tetragonal ZrZn2In intermetallic [#123], (111) facet by RPBE → non-dissociative CO2 adsorption energy with the RPBE functional -0.34 eV
monoclinic niobium carbide Nb10C7 [#12], interstitial hydrogen atom (H_i) by DFT (r2SCAN) → binding energy of a single interstitial H atom 0.55 eV, effective volume of one added hydrogen atom 0.2 Å^3, change in the cell's net magnetic moment due to a single hydrogen interstitial 0.00 μ_B
hexagonal TbCd3 intermetallic [#194], (0001) facet by DFT (r2SCAN) → E_vac − EF 3.80 eV
orthorhombic hafnium bismuth telluride Hf4Bi3Te [#59], (001) facet by RPBE → RPBE-calculated oxygen adsorption energy ΔE_O* -1.153 eV
tetragonal Th2Pd intermetallic [#140] by r²SCAN+rVV10 → average volume per atom 26.2 Å3/atom; vs lab value: volume = 26.55 Å³/atom (diffraction)
CrVO4-type VPO4 [Cmcm] by hybrid DFT (HSE06) → net magnetization 0.00 μB per atom
hexagonal tantalum manganese germanide Ta2Mn3Ge [#194] by DFT (r2SCAN) → net magnetization 0.00 μB per atom
orthorhombic MnFe6Co5 intermetallic [#65], interstitial boron atom (B_i) by DFT (r2SCAN) → binding energy of a single interstitial B atom -1.16 eV, effective volume of one added boron atom 7.5 Å^3, change in the cell's net magnetic moment due to a single boron interstitial -1.29 μ_B
orthorhombic HfNiBi intermetallic [#51] by DFT (r2SCAN) → density 11.06 g/cc, decomposition energy (negative if stable) -56 meV per atom, atomization energy per atom 4.85 eV/atom, DOS at EF 0.50 per eV per atom
monoclinic Hf3TiV8 intermetallic [#8], (31-1) facet by DFT (r2SCAN) → E_surf 2.05 J/m²
ABW-type RbAlSiO4 by DFT (r2SCAN) → formation energy -3.02 eV/atom
Ba2IrO5 [Pnma] by hybrid DFT (HSE06) → theoretical Eg 1.99 eV
orthorhombic YCu2Al5 intermetallic [#71] by DFT (r2SCAN) → RMS Fermi velocity vF,rms 7.47 10⁵ m/s, plasma frequency ωp along a 5.33 eV, unscreened plasma frequency along b 4.26 eV, c-axis plasma frequency 4.69 eV
monoclinic AgAu5 intermetallic [#8] by DFT (r2SCAN) → density 17.24 g/cc, decomposition energy (negative if stable) 15 meV per atom, atomization energy per atom 3.33 eV/atom, DOS at EF 0.28 per eV per atom
monoclinic zinc gold fluoride ZnAu2F8 [#14] by r²SCAN+rVV10 → B0 35 GPa
LuO2H [R-3m] by r²SCAN+U ΔSCF, scaled to measurement → est. first 4f-to-5d transition energy of Ce(III) in absorption 2.75 eV